Calculated properties

Fe₃Sn in P6₃/mmc, no. 194, ferromagnetic | PBEsol | density of states within about 0.2 eV of the Fermi level 0.646 states/eV per atom | spin polarisation near the Fermi level -8.30 % | largest spin moment on one atom 2.212 μB; vs experiment: Fe3Sn (P63/mmc): ordered moment = 2.2 μB (for Fe, saturation magnetisation)